Computed values

With DFT-PBEsol, we obtain for Ba$_{2}$Bi$_{3}$KO$_{9}$ [P$\bar{3}$m1, #164] (at the lattice parameters of KBa$_{2}$Nb$_{3}$O$_{9}$) an average nearest-neighbor distance of 2.181 Å and a mean bond length between the Bi site and its 6 nearest neighbours of 2.023 Å.
With DFT-PBE, we obtain for AuBr$_{6}$Cs$_{2}$In [Fm$\bar{3}$m, #225] (at the lattice parameters of Rb$_{2}$AuInBr$_{6}$) an average nearest-neighbor distance of 3.002 Å and a mean bond length between the Cs site and its 12 nearest neighbours of 3.925 Å.
Calculations on ClNOs$_{2}$P$_{2}$ [Pc, #7] (-2.25% [010] uniaxial strain, lateral dimensions fixed) with DFT (LDA) yield an average nearest-neighbor distance of 2.078 Å, a shortest Cl–neighbor distance in the first coordination shell of 2.244 Å and a maximum first-shell bond length around chlorine of 2.316 Å.
With DFT-PBEsol, we obtain for LiSi [Fd$\bar{3}$m, #227] (remark: doubtful) an average nearest-neighbor distance of 2.672 Å.
With DFT (r2SCAN), we obtain for ordered W$_{0.75}$Mo$_{0.25}$O$_{3}$ [P4/mmm, #123] (under +3.38% shear between [100] and [001]) an average nearest-neighbor distance of 1.901 Å, a shortest W–neighbor distance in the first coordination shell of 1.902 Å and a maximum first-shell bond length around tungsten of 1.907 Å.
With DFT-PBE, we obtain for 3C-CSi [F$\bar{4}$3m, #216] (+1.5% [110] uniaxial strain, lateral dimensions fixed) an average nearest-neighbor distance of 1.903 Å, a shortest C–neighbor distance in the first coordination shell of 1.903 Å and a maximum first-shell bond length around carbon of 1.915 Å.
Calculations on Al$_{2}$C$_{3}$Zr$_{5}$ [R$\bar{3}$m, #166] (-2.4% [0001] uniaxial strain, lateral dimensions fixed) with DFT-PBEsol yield an average nearest-neighbor distance of 2.406 Å, a shortest C–neighbor distance in the first coordination shell of 2.234 Å and a maximum first-shell bond length around carbon of 2.356 Å.
With DFT-PBE, we obtain for BaO$_{6}$PbZr$_{2}$ [Pmm2, #25] (under +2.25% shear between [001] and [100]) an average nearest-neighbor distance of 2.185 Å, a shortest Pb–neighbor distance in the first coordination shell of 2.459 Å and a maximum first-shell bond length around lead of 2.653 Å.
Calculations on wurtzite InSb with DFT-PBEsol yield an average nearest-neighbor distance of 2.821 Å, a lattice parameter a of 4.598 Å, a c-axis lattice parameter of 7.568 Å and a mean bond length between the In site and its 4 nearest neighbours of 2.823 Å. Experiment gives InSb (P63mc) a = 4.571, c = 7.522 Å (nanostructure, X-ray diffraction).
With DFT (r2SCAN), we obtain for InAl3P2As2 [Pmm2] (+1.6% uniaxial strain along [100], other dimensions held) an average nearest-neighbor distance of 2.440 Å, a shortest As–neighbor distance in the first coordination shell of 2.451 Å and a maximum first-shell bond length around arsenic of 2.611 Å.
With PBE+D3(BJ), we obtain for ordered W$_{0.5}$Mo$_{0.5}$S$_{2}$ [P$\bar{6}$m2, #187] ((0001) plane strained biaxially by +3%, remaining dimensions unchanged) an average nearest-neighbor distance of 2.426 Å, a shortest Mo–neighbor distance in the first coordination shell of 2.423 Å and a maximum first-shell bond length around molybdenum of 2.423 Å.
With DFT (LDA), we obtain for FeLi$_{2}$Ni$_{3}$O$_{8}$ [R$\bar{3}$m, #166] ((0001) plane strained biaxially by +2.25%, remaining dimensions unchanged) an average nearest-neighbor distance of 1.889 Å, a shortest O–neighbor distance in the first coordination shell of 1.872 Å and a maximum first-shell bond length around oxygen of 1.963 Å.
With DFT-PBEsol, we obtain for Co$_{2}$IrRu [P4/mmm, #123] (at the lattice parameters of TaIrCo$_{2}$) an average nearest-neighbor distance of 2.612 Å and a mean bond length between the Ru site and its 12 nearest neighbours of 2.618 Å.
With DFT-PBEsol, we obtain for O$_{4}$TiV [Pmn2$_{1}$, #31] (under +2.25% shear between [001] and [100]) an average nearest-neighbor distance of 1.798 Å, a shortest O–neighbor distance in the first coordination shell of 1.708 Å and a maximum first-shell bond length around oxygen of 1.950 Å.
With rev-vdW-DF2, we obtain for WMo3O12 [Pm] (+2.4% uniaxial strain along [100], other dimensions held) an average nearest-neighbor distance of 1.777 Å, a shortest W–neighbor distance in the first coordination shell of 1.712 Å and a maximum first-shell bond length around tungsten of 2.175 Å.
With DFT (r2SCAN), we obtain for CHfMoSi [R3m, #160] (at the lattice parameters of TiMoCSi) an average nearest-neighbor distance of 2.239 Å and a mean bond length between the Hf site and its 3 nearest neighbours of 2.185 Å.
Calculations on MoN$_{2}$Ti [P$\bar{6}$m2, #187] (at the lattice parameters of ZrTiN$_{2}$) with DFT (r2SCAN) yield an average nearest-neighbor distance of 2.209 Å and a mean bond length between the Mo site and its 6 nearest neighbours of 2.204 Å.
Calculations on an ultrathin sheet of CuO$_{2}$Sn (uniaxial strain ε$_{xx}$ = +2%, x ∥ shortest lattice vector) with DFT-PBEsol yield an average nearest-neighbor distance of 1.997 Å, a distance between the outermost atomic planes of 1.504 Å, a shortest O–neighbor distance in the first coordination shell of 1.905 Å and a maximum first-shell bond length around oxygen of 1.951 Å.
Calculations on GeIn$_{2}$O$_{7}$Si [Cm, #8] ((100) plane strained biaxially by +1.6%, remaining dimensions unchanged) with DFT-PBEsol yield an average nearest-neighbor distance of 1.776 Å, a shortest Ge–neighbor distance in the first coordination shell of 1.754 Å and a maximum first-shell bond length around germanium of 1.773 Å.
Calculations on CuIn$_{2}$ [Fm$\bar{3}$m, #225] (at the lattice parameters of AuIn$_{2}$) with DFT (r2SCAN) yield an average nearest-neighbor distance of 2.845 Å and a mean bond length between the Cu site and its 8 nearest neighbours of 2.845 Å.
Calculations on B1 SbY (at the lattice parameters of YBi) with DFT-PBEsol yield an average nearest-neighbor distance of 3.118 Å and a mean bond length between the Sb site and its 6 nearest neighbours of 3.118 Å.
Calculations on an ultrathin sheet of ordered SnS$_{0.5}$Te$_{0.5}$ (biaxial strain ε$_{∥}$ = +4%) with DFT-PBE yield an average nearest-neighbor distance of 2.709 Å, a distance between the outermost atomic planes of 2.873 Å, a shortest Sn–neighbor distance in the first coordination shell of 2.545 Å and a maximum first-shell bond length around tin of 3.231 Å.
With DFT-PBEsol, we obtain for an ultrathin sheet of Cl$_{6}$NaNb an average nearest-neighbor distance of 2.406 Å.
Calculations on an ultrathin sheet of MoO$_{6}$Te with DFT-PBEsol yield an average nearest-neighbor distance of 1.820 Å, a distance between the outermost atomic planes of 6.373 Å, a lattice parameter a of 3.746 Å, a b-axis length of 3.801 Å and a mean bond length between the Te site and its 5 nearest neighbours of 1.934 Å.
With DFT-PBE, we obtain for Zr2InC [P63/mmc] (on the lattice of Ti2InC) an average nearest-neighbor distance of 2.382 Å and a mean bond length between the Zr site and its 3 nearest neighbours of 2.194 Å.
With DFT-PBEsol, we obtain for a sheet of HfZrSn2S8 an average nearest-neighbor distance of 2.538 Å, a distance between the outermost atomic planes of 2.933 Å, a lattice parameter a of 7.237 Å, a b-axis length of 12.71 Å and a mean bond length between the S site and its 3 nearest neighbours of 2.563 Å.
Calculations on As$_{3}$Sn$_{4}$ [R$\bar{3}$m, #166] (+3.6% [1$\bar{1}$00] uniaxial strain, lateral dimensions fixed) with DFT-PBEsol yield an average nearest-neighbor distance of 2.821 Å, a shortest Sn–neighbor distance in the first coordination shell of 2.781 Å and a maximum first-shell bond length around tin of 3.093 Å.
Calculations on an ultrathin sheet of AsScSe$_{2}$Te with DFT-PBEsol yield an average nearest-neighbor distance of 2.719 Å, a distance between the outermost atomic planes of 6.523 Å, a lattice parameter a of 3.850 Å and a mean bond length between the As site and its 6 nearest neighbours of 2.729 Å.
With DFT-PBEsol, we obtain for Pb2TiSnO6 [P4mm] (+3.6% biaxial strain in the (110) plane, other dimensions held) an average nearest-neighbor distance of 2.090 Å, a shortest Pb–neighbor distance in the first coordination shell of 2.531 Å and a maximum first-shell bond length around lead of 3.188 Å.
Calculations on an ultrathin sheet of BiCl$_{4}$Li (biaxial strain ε$_{∥}$ = +0.75%) with DFT-PBE yield an average nearest-neighbor distance of 2.699 Å, a distance between the outermost atomic planes of 3.108 Å and a shortest Cl–neighbor distance in the first coordination shell of 2.645 Å.
Calculations on an ultrathin sheet of ordered WS$_{1.5}$Se$_{0.5}$ (biaxial strain ε$_{∥}$ = -2%) with DFT-PBE yield an average nearest-neighbor distance of 2.426 Å, a distance between the outermost atomic planes of 3.349 Å, a shortest W–neighbor distance in the first coordination shell of 2.401 Å and a maximum first-shell bond length around tungsten of 2.536 Å.
Calculations on an ultrathin sheet of Cr$_{2}$GeI$_{2}$Pb (biaxial strain ε$_{∥}$ = +1.5%) with DFT-PBE yield an average nearest-neighbor distance of 2.804 Å, a distance between the outermost atomic planes of 7.748 Å, a shortest I–neighbor distance in the first coordination shell of 2.823 Å and a maximum first-shell bond length around iodine of 2.883 Å.